First-principles data

According to DD-r2SCANH, C7H6ClNO2 (space group P-1) (at 1.5 GPa) has a calculated smallest direct gap of 6.106 eV. According to HSE06, Ba4Zn2PNAs2 (space group Pm) has a calculated smallest direct gap of 1.187 eV. At the HISS+SOC level, Pb3Cd2S5 (space group #139) (ε_biax = +0.75% in the (100) plane) shows a calculated smallest direct gap of 0.884 eV and an orientationally averaged effective hole mass (harmonic average) of 0.213 m₀. According to DD-r2SCANH, CsCl-type CsBr ((110) plane strained biaxially by -2.4%, remaining dimensions unchanged) has a calculated smallest direct gap of 7.236 eV. In experiments on unstrained CsBr (Pm-3m), the band gap is 7.18 eV. According to HSE06+D3(BJ), C16H16N2Te4 (space group #2) has a calculated smallest direct gap of 1.307 eV. At the HSE06 level, MgAg2SiTe4 (space group #121) (uniaxially strained by -1.5% along [110], zero transverse strain) shows a calculated smallest direct gap of 1.425 eV, an orientationally averaged effective hole mass (harmonic average) of 0.318 m₀, an E_strain of 1.196 meV atom⁻¹ and a tension-positive uniaxial stress of -1.030 GPa. According to B3LYP, ordered Si0.5Ge0.5 (space group #115) (ε_biax = +0.5% in the (100) plane) has a calculated smallest direct gap of 1.752 eV and an optical transition energy (median) of 5.094 eV. According to HSE06, delafossite AgAlO2 (space group R-3m) (+1.5% uniaxial strain along [11-20], other dimensions held) has a calculated smallest direct gap of 4.193 eV, an optical transition energy (median) of 6.874 eV, an E_strain of 2.206 meV atom⁻¹ and a tension-positive uniaxial stress of 4.390 GPa. At the r2SCAN level, CdGa4As4Se (space group #160) (+3% uniaxial strain parallel to [11-20]) shows a calculated smallest direct gap of 0.520 eV. At the HSE06 level, Li6TeO6 (space group #148) shows a calculated smallest direct gap of 5.122 eV. According to r2SCAN, Ag2SnSe3 (space group #36) (remark: doubtful: the gap is so narrow that the bands may be crossed or inverted) has a calculated smallest direct gap of 0.086 eV. According to HSE06, La2C2P4ClF (space group Pm) has a calculated smallest direct gap of 0.906 eV. At the r2SCAN+rVV10 level, α-GeS (+3.6% shear, axes [100] and [010]) shows a calculated smallest direct gap of 1.249 eV. In experiments on unstrained GeS (Pnma), the smallest direct gap is 1.6 eV (single crystal, room-temperature absorption). At the HSE06 level, HgTl2PbBr4 (space group #12) (ε_biax = -1% in the (100) plane) shows a calculated smallest direct gap of 2.912 eV. At the HSE06+D3(BJ) level, Sb2AsO2 (space group #12) shows a calculated smallest direct gap of 0.784 eV. According to r2SCAN+D3(BJ), GaSCl (space group #38) ((001) plane strained biaxially by +1.5%, remaining dimensions unchanged) has a calculated smallest direct gap of 3.279 eV. According to BEEF-vdW, Ag2CuPO4 (space group #1) has a calculated smallest direct gap of 1.038 eV. At the HSE06 level, MgCd2Sn2S5 (space group #166) shows a calculated smallest direct gap of 1.072 eV and an orientationally averaged effective hole mass (harmonic average) of 0.457 m₀. According to GW (G0W0 from HSE06), CuNCO (space group #11) (ε_biax = -1.5% in the (001) plane) has a calculated smallest direct gap of 4.995 eV. According to HSE06+D3, C2H6N10O2 (space group #2) ((001) plane strained biaxially by +2%, remaining dimensions unchanged) has a calculated smallest direct gap of 4.723 eV, an E_strain of 0.738 meV atom⁻¹ and an avg. in-plane stress (+ = tension) of 1.164 GPa. According to HSE06, NaCd2InS4 (space group Cm) (on the lattice of AgCd2InS4) has a calculated smallest direct gap of 2.383 eV and an optical transition energy (median) of 7.102 eV. At the LDA level, InGaAl2N4 (space group P3m1) shows a calculated smallest direct gap of 1.241 eV. According to HSE06+D3(BJ), Sb3AsS6 (space group #11) has a calculated smallest direct gap of 0.901 eV. At the PBE0@PBE level, rosiaite (PbSb2O6) shows a calculated smallest direct gap of 4.242 eV.